Computed values

Crystal, Space group, experiment, Functional, Computed band gap [eV]
AgCuB2Se4, No. 82, -, DFT-HSE06, 2.65
CsAgO, No. 63, -, GW (G₀W₀@HSE06), 3.38
B1 LaBi, -, "band gap 0 eV (NaCl type, a metal, no gap)", r2SCAN+rVV10, 0.00
BaNiC2, No. 123, -, DFT-HSE06, 0.00
Bi2TeSe2, No. 156, "Bi2TeSe2 (alloy, R-3m): band gap 0.25 eV (ARPES at 10-80 K)", r2SCAN+rVV10, 0.81
RbAuSe, No. 63, -, DFT-HSE06, 2.64
ZnB2Se4, No. 82, -, r2SCANh, 3.24
K2SO4, No. 186, -, DFT-PBE, 4.63
rhombohedral KIO3, -, "KIO3 (P1): optical gap 4.02 eV (single crystal, 298 K, optical absorption edge)", DD-r2SCANH with spin-orbit coupling, 4.62
Na5AgBi2, No. 122, -, DFT-HSE06, 0.00
NiPd2O4, No. 227, -, DFT-r2SCAN, 0.00
MnRuBr5, No. 5, -, r2SCAN+U+rVV10, 0.06
SrRuSnF, No. 129, -, DFT-r2SCAN, 0.00
Au2O3, Fdd2, -, DFT-HSE06, 2.59
SrBi2Te4, No. 166, -, DFT-HSE06, 1.12
TaOs3, No. 194, -, DFT-PBE, 0.00